Calculations on trigonal Fe2Ni [P-3m1] with r2SCAN yield a volume of 11.5 Å³ per atom.

With PBEsol, we obtain for trigonal In3P2As [P3m1] a volume of 26.3 Å³ per atom.

With PBE, we obtain for orthorhombic Cu2InGaO4 [Pmma] (+4.5% uniaxial strain along [001]) a volume of 13.2 Å³ per atom.

With GFN1-xTB (tight binding), we obtain for monoclinic In2GaN3 [Pm] (+1.2% uniaxial strain along [010]) a volume of 15.7 Å³ per atom.

Calculations on Cu2HgSnS4 [I-4] with revPBE yield a volume of 22.7 Å³ per atom.

As measured, CsF (Fm-3m) has a volume of 27.11 Å³/atom (diffraction). Calculations on rock-salt CsF with r2SCAN yield a volume of 27.2 Å³ per atom.

Calculations on trigonal W4S7Se [P3m1] with PBE+D3(BJ) yield a volume of 17.7 Å³ per atom.

Calculations on trigonal W2MoO9 [P-3m1] (+3% uniaxial strain along [0001]) with SevenNet-l3i5 (machine-learned potential) yield a volume of 14.5 Å³ per atom.

Measurements on unstrained Ni (Fm-3m) find a volume of 10.94 Å³/atom (diffraction). Calculations on hcp Ni (+1.6% uniaxial strain along [1-100]) with LDA yield a volume of 10.2 Å³ per atom.

Calculations on orthorhombic Ba2RuNbO6 [Pmmm] with SevenNet-0 (machine-learned potential) yield a volume of 13.9 Å³ per atom.

Experimentally, unstrained Ti3O5 (C2/m) has a volume of 10.93 Å³/atom (diffraction). Calculations on Ti3O5 [C2/m] (-0.5% biaxial strain in the (100) plane) with r2SCAN yield a volume of 10.8 Å³ per atom.

Experimentally, unstrained CaPtGa (Pnma) has a volume of 20.14 Å³/atom (diffraction). With PET-OMat-S (machine-learned potential), we obtain for orthorhombic CaPtGa [Pnma] (-2% uniaxial strain along [100]) a volume of 20.2 Å³ per atom.

Experiment gives ScN (Fm-3m) a volume of 10.94 Å³/atom (diffraction). With SCAN, we obtain for rock-salt ScN a volume of 11.3 Å³ per atom.

As measured, WS2 (P63/mmc) has a volume of 17.68 Å³/atom (diffraction). With r²SCAN+rVV10, we obtain for tungstenite (WS2) [P63/mmc] a volume of 18.1 Å³ per atom.

With PET-OMat-S (machine-learned potential), we obtain for monoclinic Fe2GaP [P21] a volume of 11.8 Å³ per atom.

Measurements on unstrained GaN (P63mc) find a volume of 11.52 Å³/atom (diffraction). With PBEsol, we obtain for wurtzite GaN (+2.4% biaxial strain in the (11-20) plane) a volume of 11.8 Å³ per atom.